First-principles data

We ran r2SCAN meta-GGA on Cr1 Ti7 [Cmmm] and found that its mean atomic volume is 16 Å^3/atom.

We ran PET-OMat-S (machine-learned potential) on Bi1 Mg1 Rb1 [P4/nmm] (ε_biax = -2.25% in the (110) plane, all other strains zero) (remark: without LO-TO splitting) and found that its maximum zone-center phonon frequency (no LO-TO splitting) is 236 cm^-1.

We ran Stillinger-Weber (force field) on Cd3 Hg2 Te5 [Imm2] and found that its Hill-averaged shear modulus GH is 17.57 GPa, its E_VRH is 46.32 GPa, its Hill-averaged Poisson ratio is 0.318, its aggregate compressional wave velocity VP is 3.125 km/s, its vt (polycrystal) is 1.613 km/s and its Debye temperature from elastic constants is 166.2 K.

We ran r2SCAN meta-GGA on K2NiF4-type calcium orthosilicate ([001]–[100] shear strain: +1.5%) (remark: without LO-TO splitting) and found that its maximum zone-center phonon frequency (no LO-TO splitting) is 742 cm^-1.

When Mo2 Ni1 Ru3 [P-6m2] ([11-20]–[1-100] shear strain: +6.75%) is calculated with HISS (remark: doubtful), the τ_shear is 6.721 GPa.

We ran AM05+U on Cr1 Cu2 In1 O4 [C2/m] (remark: not the ground state) and found that its max. atomic spin moment ms is 3.052 Bohr magnetons.

We ran r2SCAN meta-GGA on Cs2 Pd1 Se2 [Immm] (cell parameters taken from Cs2PdS2) and found that its static dielectric constant κ is 8.

We ran HSE06 hybrid DFT on C1 N1 Nb1 Zr1 [R3m] and found that its mean atomic volume is 12 Å^3/atom.

We ran mBEEF on Cd2 Mg1 S6 Zn3 [P3m1] and found that its calculated electronic band gap is 2.3 eV.

We ran r2SCAN meta-GGA on Mg1 Rh3 Zr2 [P4/mmm] (remark: doubtful) and found that its resistivity ρ at 300 K is 26 micro-ohm cm.

When Cu1 Pd1 Pt1 Ta1 [I-4m2] is calculated with DFT (PBEsol), the elastic stiffness constant C13 is 200.6 GPa, the elastic stiffness constant C33 is 332.4 GPa, the elastic stiffness constant C44 is 102.8 GPa, the direction-averaged Drude plasma frequency is 4.002 eV, the in-plane Drude plasma frequency is 4.595 eV and the c-axis unscreened plasma energy is 2.412 eV.

We ran r2SCAN meta-GGA on Mg3Sb2 (trimagnesium diantimonide) [P-3m1] (+1.5% strain applied along the [0001] axis) and found that its frequency of the lowest Γ-point optical mode (negative values denote imaginary frequencies) is 76.45 cm^-1, its direction-averaged lattice contribution to the thermal conductivity at 300 K is 1.244 W/mK, its κL (⊥ c, 300 K) is 1.175 W/mK and its isotropic average of the lattice thermal conductivity tensor at 300 K in the absence of isotopic disorder is 1.254 W/mK. In experiments on unstrained Mg3Sb2 (P-3m1), the thermal conductivity is 2.08 W/(m K) (295 K) and the thermal conductivity is 1.55 W/(m K) (single crystal, in the basal plane, steady state below 300 K).

When Co1 Ge1 Mg1 [P4/nmm] (ε_biax = +1.5% in the (001) plane, all other strains zero) is calculated with HISS, the frequency of the lowest Γ-point optical mode (negative values denote imaginary frequencies) is 155.7 cm^-1.

We ran r2SCAN meta-GGA on Ca1 Ga2 Li2 Sc1 [P-3m1] (remark: without LO-TO splitting) and found that its maximum zone-center phonon frequency (no LO-TO splitting) is 408 cm^-1.

We ran DFT (PBEsol) on Ag1 Au4 In1 [C2/m] and found that its aggregate compressional wave velocity VP is 3.258 km/s, its vt (polycrystal) is 1.110 km/s and its Debye temperature from elastic constants is 144.7 K.

We ran HSE06 hybrid DFT on Ge1 Si6 Sn1 [P-42m] (+2.4% equibiaxial strain in (001)) and found that its calculated Eg^dir is 0.716 eV.